Simulation summary

When cubic Cl6NaRb2Sc [Fm-3m, no. 225] is calculated with r2SCAN+rVV10, the mean electron effective mass is 3.90 m_e. When monoclinic B3H4N3Si [C2, no. 5] is calculated with r2SCAN+rVV10, the calculated least direct gap is 5.20 eV. We ran r2SCAN, of the electrons alone, at long wavelengths on rhombohedral HInS2 [R3m, no. 160] and found that its refractive index is 2.224 and its birefringence is 0.163. When cubic LiNNi3 [Pm-3m, no. 221] is calculated with r2SCAN, from the Fermi surface, the mean plasma frequency is 3.13 eV. When monoclinic MgP4SrZn4 [C2/m, no. 12] is calculated with r2SCAN, of the electrons alone, at long wavelengths, the refractive index is 3.217 and the birefringence is 0.067. When antifluorite Mg2Sn [Fm-3m] is calculated with HSE06 hybrid DFT, the formation energy is -0.24 eV/atom. Measurements on it find a formation enthalpy of -76.57 kJ/mol. We ran r2SCAN meta-GGA on triclinic C20P3Sr6 [P-1, no. 2] and found that its formation energy is -0.39 eV/atom. When hexagonal In3MoNb2S6 [P-62m, no. 189] is calculated with rev-vdW-DF2, the net magnetic moment is 0.00 μB/atom. When hexagonal CsO2Sc [P6_3/mmc, no. 194] is calculated with r2SCAN meta-GGA, the density is 5.40 g/cm³, the energy above competing phases is 118 meV/atom and the cohesive energy is 5.40 eV/atom. We ran DFT (PBEsol) on trigonal InN3Sc2Ti2 [P3m1, no. 156] and found that its resistivity at 300 K of a square wire 8 nm wide is 60.0 μΩ cm. We ran r2SCAN+rVV10 on orthorhombic BrIZr [Pnma, no. 62] and found that its mean electron effective mass is 1.14 m_e. We ran PBEsol, quasi-harmonic to first order on monoclinic Er2Ga3Ni [Cm, no. 8] and found that its mean linear thermal expansion from 300 to 1000 K by PBEsol is 14.0 10⁻⁶/K, its mean linear thermal expansion at 300 K by PBEsol is 13.5 10⁻⁶/K, its mean Grüneisen parameter at 300 K by PBEsol is 1.70 and its thermal pressure coefficient at 300 K by PBEsol is 3.80 MPa/K. We ran r2SCAN+rVV10 on trigonal Ga2Mn2S5 [P-3m1, no. 164] and found that its holes' distance to the next band at their edge is 0.47 eV, its electrons' least distance to the next band, among the states near their edge is 0.24 eV and its holes' least distance to the next band, among the states near their edge is 0.31 eV. We ran r2SCAN meta-GGA on tetragonal AgCa2H6 [I4/mmm, no. 139] and found that its density is 3.45 g/cm³, its cohesive energy is 2.68 eV/atom and its states at Fermi level is 0.097 per eV per atom. When TlBrO3 [R3m] is calculated with r2SCAN meta-GGA, the volume is 17.8 Å³/atom. We ran r2SCAN+rVV10 on monoclinic sodium metazirconate [C2/m, no. 12] and found that its net magnetic moment is 0.00 μB/atom. When TmTl3 [Pm-3m] is calculated with r2SCAN meta-GGA, the formation energy is -0.23 eV/atom. When tetragonal lutetium oxyiodide [P4/nmm, no. 129] is calculated with HSE06+D3, the calculated least direct gap is 4.47 eV, the density is 8.11 g/cm³ and the energy above competing phases is -123 meV/atom. We ran at 0 K, the Pockels tensor on monoclinic cadmium hydroxybromide [P2_1/c, no. 14] and found that its largest clamped Pockels coefficient r is 0.00 pm/V, its clamped n³r over the permittivity along the field in the best direction is 0.00 pm/V and its largest clamped n³r is 0.00 pm/V. We ran r2SCAN meta-GGA on rhombohedral Cl4Li2Mg [R-3, no. 148] and found that its volume is 26.1 Å³/atom. We ran PET-OMAD, anharmonic (SCPH), static frequency at 300 K (on a structure that the potential relaxed and DFT didn't) on rhombohedral silver bismuth selenide (temperature: 300) and found that its static frequency of the lowest optical mode at Γ at 300 K by SCPH in a learned potential is 64 cm⁻¹. When hexagonal AuPbSb [P6_3/mmc, no. 194] is calculated with DFT (PBEsol), the formation energy is -0.03 eV/atom. We ran r2SCAN meta-GGA on tetragonal Cd5HgLi2Mg2 [P4/mmm, no. 123] and found that its density is 7.00 g/cm³, its cohesive energy is 1.42 eV/atom and its states at Fermi level is 0.256 per eV per atom. We ran r2SCAN, Reuss's bound at 300 K on rhombohedral boron suboxide [R-3m, no. 166] and found that its Reuss bulk modulus at 300 K by r2SCAN is 224.9 GPa. In experiments on B6O (R-3m), the bulk modulus is 221 GPa (ceramic, 298 K, with <1% B2O3, extrapolated to zero porosity). When tetragonal AcBa4SbTe4 [I4/mmm, no. 139] is calculated with r2SCAN+rVV10 with independent particles and HSE06's gap, where absorption reaches 1 per μm, the photon energy at which absorption reaches 1 per μm is 0.85 eV. We ran r2SCAN+D4 on TeCl2 [P21/m] and found that its net magnetic moment is 0.00 μB/atom. We ran r2SCAN meta-GGA on tetragonal AlMg [P4/mmm, no. 123] and found that its width of the hyperbolic range of photon energy is 0.00 eV, its chroma C* is 1, its lightness L* is 94, its redness a* is -1, its yellowness b* is -1 and its least plasma energy over polarisations is 8.91 eV. When tetragonal GaLiO4Zn2 [I-42m, no. 121] is calculated with r2SCAN meta-GGA, the mean electron effective mass is 0.31 m_e. When NbB2 [R-3m] is calculated with r2SCAN meta-GGA, the formation energy is -0.72 eV/atom. When NbB2 (P6/mmm) is measured, the formation enthalpy is -255.9 kJ/mol, or -0.8841 eV/atom (298 K, fluorine bomb calorimetry). When Ba3Mg2Au2Te2 [R-3m] is calculated with r2SCAN+rVV10, the volume is 34.4 Å³/atom. When cubic CoH3Mg [Pm-3m, no. 221] is calculated with DFT (PBEsol), the density is 4.12 g/cm³ and the states at Fermi level is 0.19 per eV per atom. When rhombohedral ClF2Rb [R-3m, no. 166] is calculated with r2SCAN meta-GGA, the formation energy is -1.81 eV/atom.